Computed values

## Ga5Al3Se8 [P3m1], +1% biaxial strain in the (0001) plane
HSE06@PBE results
calculated energy gap: 1.6 eV

## ordered In0.5Al0.5P [P-4m2, #115]
PET-OMAD-S+D3(BJ) (machine-learned potential) results
remark: without LO-TO splitting
ω_max(Γ): 426 cm^-1

## GaCuPCl [R3m, #160], uniaxially strained by +3% along [0001]
DFT (PBE) results
lowest zone-center optical phonon frequency (negative if imaginary): 22.62 cm^-1

## CsAgVF6 [Imma]
PBE+U results
lattice parameter a: 7.704 Å
b: 7.812 Å
c-axis length: 10.90 Å

## Ti3Hf4N7 [C2/m, #12], uniaxially strained by +1% along [010]
DFT (r2SCAN) results
density of states N(E) averaged over approximately EF ± 0.4 eV: 0.374 states/eV per atom
elastic strain energy: 1.451 meV per atom
uniaxial stress (tension positive): 4.200 GPa

## TaHfPb2O6 [P4/mmm, #123]
revPBE results
formation energy: -2.2 eV/atom

## tetragonal Ruddlesden-Popper Sr3Hf2O7 [I4/mmm], +2% uniaxial strain along [110], other dimensions held
SevenNet-l3i5 (machine-learned potential) results
elastic strain energy: 4.267 meV per atom
uniaxial stress (tension positive): 4.494 GPa

## MoNbS2Se2 [Pm, #6]
GFN1-xTB (tight binding) results
calculated energy gap: 0.0 eV

## ordered Ge1.5Si1.5N4 [C2, #5], uniaxial strain ∥ [001]: +2.4%, transverse dimensions constant
HSE06@PBE results
calculated direct band gap: 4.597 eV

## Ruddlesden–Popper Ta2SrLi2O7 [I4/mmm, #139], ε_biax = -1.2% in the (001) plane
HSE03 results
calculated energy gap: 3.4 eV
observed: unstrained Ta2SrLi2O7 (I4/mmm): band gap 3.9 eV (powder, diffuse reflectance)

## Sn5CdO6 [Cm, #8], uniaxial strain ∥ [100]: +1.5%, transverse dimensions constant
PBE+D3(BJ) results
mean nearest-neighbour distance: 2.206 Å
smallest first-neighbour distance of oxygen: 2.162 Å
largest O–ligand distance in the first coordination shell: 2.333 Å

## Ti2AgLaO6 [P4/mmm, #123]
PBEsol+U results
mean atomic volume: 12 Å3/atom

## MnKH3 [Pm-3m, #221]
DFT (r2SCAN) results
maximum site-projected spin moment: 4.246 μB

## w-boron nitride [P63mc, #186], ε_biax = +0.5% in the (10-10) plane
DFT-LDA results
elastic strain energy: 0.946 meV per atom
avg. in-plane stress (+ = tension): 5.217 GPa

## indium monotelluride (InTe) [C2/m, #12]
rSCAN results
average electron effective mass: 0.10 m0
observed: InTe (tetragonal, I4/mcm): electron mass 0.09 m_e

## vacancy-ordered double perovskite Cs2TeCl6 [Fm-3m], -2.4% uniaxial strain along [110]
DFT (PBE) results
calculated direct band gap: 2.844 eV

## Ge5Si9 [R3m, #160]
PET-MAD-S 1.6 (machine-learned potential) results
lowest zone-center optical phonon frequency (negative if imaginary): 45.62 cm^-1

## ordered MoS1.5Se0.5 [P3m1, #156], uniaxially strained by +1% along [11-20]
DFT-LDA results
mean atomic volume: 18 Å3/atom

## MoSiC2 [P3m1, #156]
DFT (PBE) results
density of states N(E) averaged over approximately EF ± 0.2 eV: 0.437 states/eV per atom

## AlInTi4N2 [P-6m2, #187]
MACE-MPA-0 (machine-learned potential) results
second-order elastic constant C44: 89.79 GPa

## HgLa4SrSe8 [I-4, #82]
DFT (PBE) results
mean atomic volume: 27 Å3/atom

## Al2CuIrRu2 [P4/mmm, #123]
DFT (PBE) results
lattice parameter a: 2.988 Å
c-axis length: 9.024 Å
calculated density: 10.55 g/cm3
mean nearest-neighbour distance: 2.587 Å

## CoCdCr4O8 [F-43m]
PET-OMat-S (machine-learned potential) results
remark: not the ground state
Hill-averaged shear modulus GH: 69.99 GPa
E_VRH: 183.2 GPa
second-order elastic constant C11: 225.3 GPa
second-order elastic constant C12: 126.8 GPa
second-order elastic constant C44: 88.58 GPa
ν (Hill average): 0.309

## BiSbTe3 [R3m, #160]
DFT-LDA results
mean atomic volume: 31 Å3/atom

## RbCsSCl6 [P4/nmm, #129]
WC results
formation energy: -1.3 eV/atom

## WNbTaC3 [P3m1, #156]
PET-OMAD-S (machine-learned potential) results
mean atomic volume: 11 Å3/atom

## GaFe3Mn3Si [R3m, #160], uniaxially strained by +0.5% along [0001]
DFT (PBE) results
remark: doubtful
mean atomic volume: 12 Å3/atom

## TaSbO5 [Pm, #6], under 12 GPa
DFT-LDA results
remark: doubtful
calculated energy gap: 2.7 eV

## Co2Zr [Fd-3m, #227]
SevenNet-0 (machine-learned potential) results
polycrystalline longitudinal sound velocity: 5.209 km/s
isotropic aggregate VS: 2.320 km/s
Debye temperature (elastic): 324.5 K
observed: Debye temperature 420 K (from elastic constants)

## InGa3Se2S2 [P3m1]
MACE-MPA-0+D3(BJ) (machine-learned potential) results
bulk modulus B0: 36 GPa

## ZrSnSr2O6 [Pmm2, #25], under 12 GPa
DFT (PBEsol) results
calculated direct band gap: 3.599 eV

## Al4PBi2Sb [Pmm2, #25]
PET-OMat-S (machine-learned potential) results
Hill-averaged shear modulus GH: 27.23 GPa
E_VRH: 68.82 GPa